Computed values

Within PBEsol, cubic AuPt3 (Pm-3m) (lattice parameters set to Fe3Au values) is found to have a mean Fermi velocity of 4.805 10⁵ m/s, a shear modulus (Hill average) of 149.0 GPa, a Young's modulus (Hill average) of 415.8 GPa, an elastic constant C11 of 771.1 GPa, an elastic constant C12 of 609.3 GPa and an elastic constant C44 of 224.0 GPa. CdSe (Fm-3m) (+2.4% uniaxial strain along [111]) was studied in PBE, where its mean Fermi velocity equals 4.161 10⁵ m/s, its energy relative to the unstrained cell equals 2.475 meV/atom and its uniaxial stress, positive in tension equals 1.564 GPa. hexagonal HgGeN2 (P-6m2) (lattice parameters set to HgSiN2 values) was studied in LAK, where its mean Fermi velocity equals 3.831 10⁵ m/s. β-AgLi (Pm-3m) was studied in LDA (VWN) (remark: doubtful), where its mean Fermi velocity equals 8.633 10⁵ m/s. When unstrained TbH2 (Fm-3m) is measured, the ordered moment is 7.9 μB (for Tb, 4 K, powder neutron diffraction). Within LDA (VWN), cubic TbH2 (Fm-3m) ((111) biaxial strain, ε = -0.75%) (remark: not the ground state) is found to have a mean Fermi velocity of 0.477 10⁵ m/s, a spin polarisation near the Fermi level of -93.85 % and a largest spin moment on one atom of 5.875 μB. Zr3Sc (Pm-3m) (on the lattice of CeZr3) was studied in r2SCAN, where its mean Fermi velocity equals 2.882 10⁵ m/s. NaCl-type SnAs ([110], [001] shear strain component = +1.2%) was studied in PBE, where its mean Fermi velocity equals 13.89 10⁵ m/s. B2 PdCu (Pm-3m) was studied in LDA, where its mean Fermi velocity equals 3.197 10⁵ m/s.